Within r²SCAN+rVV10, the (10-1) surface of Te3ThTl2 [No. 12] is found to have a surface formation energy of 0.40 J/m².
BMgNaO3 [No. 15] was studied in r2SCAN, where its volume equals 9.9 Å³/atom. In the lab, it shows a volume of 10.02 Å³/atom (295 K, diffraction).